{"formula": "Hf2 O6 Pb1 Sr1", "sg": "Imm2", "case": "+2% uniaxial strain along [001]", "xc": "r2SCAN", "calculated minimum direct band gap [eV]": 4.145}
{"formula": "Ag4Ta2AsPO12", "sg": "P1", "xc": "r2SCAN", "E_form [eV atom⁻¹]": -1.80}
{"formula": "chalcopyrite silver indium diselenide", "xc": "PBEsol", "lowest Γ-point phonon frequency excluding acoustic modes (imaginary reported as negative) [cm^-1]": 25.91, "lattice contribution to the thermal conductivity normal to the c axis at 300 K [W/m·K]": 1.431, "directionally averaged lattice thermal conductivity at 300 K without isotope scattering [W/m·K]": 1.397, "observed": "thermal conductivity 3 W/(m K) (298 K)"}
{"formula": "ordered Ba0.2Sr0.8", "sg": "R-3m", "xc": "PBEsol", "ρλ along the c-axis [10⁻¹⁶ Ω m²]": 34.56}
{"formula": "chalcopyrite silver indium telluride", "case": "at 1.5 GPa", "xc": "PBEsol", "atomic volume [A^3/atom]": 32.0, "observed": "AgInTe2 (I-42d) at ambient pressure: volume 33.02 Å³/atom (diffraction)"}
{"formula": "vanadium", "sg": "Fddd", "xc": "HSE06", "D(E) averaged from about 0.2 eV below to about 0.2 eV above E_F [states/eV per atom]": 0.879, "⟨v_F⟩ [10⁵ m/s]": 5.064}
{"formula": "Al2 Ba3", "sg": "P-3m1", "xc": "r2SCAN", "atomic volume [A^3/atom]": 42.6}
{"formula": "FePd2Cu", "sg": "P4/mmm", "case": "-0.75% uniaxial strain along [001]", "xc": "HSE06", "remark": "doubtful: the cells may be in different spin or electronic states, so their differences needn't come from the stated change; without LO-TO splitting", "highest optical phonon frequency at Γ [cm^-1]": 235}
{"formula": "LiNO2", "sg": "Imm2", "xc": "PBEsol", "calculated minimum direct band gap [eV]": 2.187}
{"formula": "Ca2 Nb1 O4", "sg": "I4/mmm", "xc": "MACE-MPA-0 (machine-learned potential)", "E_form [eV atom⁻¹]": -2.87}
{"formula": "ordered CoAlSi0.5Ge0.5", "sg": "Imma", "xc": "LDA", "magnetic moment [μB per atom]": 0.00}
{"formula": "Zr2GeSi2", "sg": "C2/c", "xc": "PET-OMat-S (machine-learned potential)", "E_form [eV atom⁻¹]": -0.58}